First-principles data

optB88-vdW gives orthorhombic CrTiB₃ (#63) (at the lattice parameters of TiMoB₃) a magnetic moment per atom of 0.24 μ_B/atom.
In the lab, NbO2 (I41/a) shows a volume of 11.68 Å³/atom (diffraction). DFT (PBE) gives NbO2 (C2/m) a cell volume per atom of 13.8 Å3/atom.
When Ga2MgO4 (inverse spinel, Fd-3m) is measured, the density is 5.33 g/cm³. DFT (PBE) gives rhombohedral Ga₂MgO₄ (#160) a ρ_calc of 5.056 g/cm^3, a mean nearest-neighbour (NN) spacing of 1.957 Å, a length of lattice vector a of 5.967 Å, a cell length c of 14.56 Å and a shortest Ga nearest-neighbor distance of 1.913 Å.
PET-MAD-S 1.6 (machine-learned potential) gives monoclinic GaIn₂As₃ (#9) (shear strain of +4.5% between the [001] and [010] directions) a strain energy of 5.669 meV per atom and a τ of 1.508 GPa.
DFT (PBE) predicts that GeSi2O6 (C2) (remark: doubtful) has a hole conductivity effective mass (directional harmonic mean) of 3.257 mₑ.
DFT (PBE) gives SrPbF4 (R-3m) (-1% biaxial strain in the (0001) plane) a hole conductivity effective mass (directional harmonic mean) of 5.023 mₑ, a strain energy of 1.353 meV per atom and an average of the two in-plane principal stresses (tension taken as positive) of -0.984 GPa.
DFT (PBE) gives rhombohedral Ga₅PAs₄ (#160) ((0001) in-plane biaxial strain of +1%, no out-of-plane cell relaxation) a strain energy of 2.027 meV per atom and an average of the two in-plane principal stresses (tension taken as positive) of 1.542 GPa.
GFN1-xTB (tight binding) predicts that trigonal Sn₃Si (#156) (-2% (0001) biaxial strain) has a strain energy of 5.215 meV per atom and an average of the two in-plane principal stresses (tension taken as positive) of -1.559 GPa.